Calculations on HfSiO4 [I41/amd] (-2% biaxial strain in the (110) plane) with HSE yield a calculated smallest direct gap of 7.586 eV, an energy relative to the unstrained cell of 9.857 meV/atom and a mean in-plane stress, positive in tension of -7.401 GPa.

With RS-DDH, we obtain for bismuth oxysulfide [Pnnm] (+1% strain along the [001] axis, no transverse cell relaxation) a calculated smallest direct gap of 1.931 eV.

With DD-r2SCANH, we obtain for RbCs$_2$TeF [P4/mmm] a calculated smallest direct gap of 3.623 eV.

Calculations on InPO4 [I-4] with DD-r2SCANH yield a calculated smallest direct gap of 8.320 eV.

With HISS, we obtain for Heusler TiFe$_2$Sn [Fm$\bar{3}$m] (sheared by +3.6% between the [001] and [110] axes) a calculated smallest direct gap of 2.113 eV, an energy relative to the unstrained cell of 9.004 meV/atom and a shear stress of 6.176 GPa.

With QSGW, we obtain for CsScSe2 [P-3m1] a calculated smallest direct gap of 3.267 eV.

With TASK, we obtain for SrCuYSe$_3$ [P2$_1$/m] (at the lattice parameters of SrCuBiSe$_3$) a calculated smallest direct gap of 1.467 eV.

Calculations on LaCuSnS$_3$ [Ama2] with r2SCANh+SOC yield a calculated smallest direct gap of 2.383 eV.

In the lab, SnS (Pnma) at ambient pressure shows a smallest direct gap of 1.23 eV (20 K, photoreflectance). Calculations on tin monosulfide [Cmc2$_1$] (at a pressure of 4 GPa) with DFT-LDA yield a calculated smallest direct gap of 0.645 eV.

With rVV10, we obtain for PdSnS$_4$ [C2/m] a calculated smallest direct gap of 0.895 eV.

With mBJ, we obtain for LiAg$_2$SbS$_4$ [I$\bar{4}$] (uniaxial [110] strain of +0.5%) a calculated smallest direct gap of 1.680 eV.

Calculations on YSc$_3$O$_6$ [R$\bar{3}$] with HSE yield a calculated smallest direct gap of 5.955 eV.

Calculations on Ba$_3$NBi [P6$_3$/mmc] with HSE yield a calculated smallest direct gap of 1.469 eV.

Calculations on Li$_2$InCl$_3$ [P$\bar{4}$m2] (at a pressure of 4 GPa) with BEEF-vdW yield a calculated smallest direct gap of 3.353 eV.

With HSE06+D3(BJ), we obtain for Ge$_3$Ga$_3$Sb$_3$SeS$_2$ [P31m] (uniaxial [11$\bar{2}$0] strain of +2%) a calculated smallest direct gap of 0.699 eV, an energy relative to the unstrained cell of 2.592 meV/atom and a uniaxial stress, positive in tension of 1.613 GPa.

Calculations on MgCd2O3 [P-3m1] (+0.75% biaxial strain in the (0001) plane) with M08-HX yield a calculated smallest direct gap of 5.317 eV.